PdGaAl (#216) by r²SCAN → mean Bader charge (Pd) -2.05 e, mean Bader charge (Ga) 0.31 e, mean Bader charge (Al) 1.75 e
MnAu$_5$Bi (#123) by r²SCAN → sizes of spin moments (with spin-orbit coupling, Mn) 4.36 μB
MoS$_2$ (molybdenum disulfide) (#187) by r2SCAN+rVV10 → electron density of states mass 3.2 m_e, effective density of conduction states at 300 K 1.4e+20 per cm³, distance to the next conduction band 0.65 eV, hole mass 1.0 m_e, hole density of states mass 1.0 m_e, effective density of valence states at 300 K 2.7e+19 per cm³ [observed: MoS2 (2H, P63/mmc): hole mass = 0.8 m_e (in the basal plane, 20 K, ARPES)]
Ca$_2$AuZn$_3$ (#8) by r²SCAN (remark: metallic, and in good metals electrons carry most of the heat) → electronic thermal conductivity by Wiedemann Franz at 300 K 26 W/(m K), bulk over shear modulus 2.56, longitudinal sound speed 3.74 km/s, transverse sound speed 1.89 km/s, mean sound speed 2.12 km/s, Debye temperature 229 K, minimum lattice thermal conductivity 0.55 W/(m K)